How well do first-principles methods describe C10H24BrN2NaO5 (C2)?

Volume: calculated: r2SCAN+rVV10 8.39 Å³/atom | expt.: 8.89 Å³/atom (293 K, diffraction)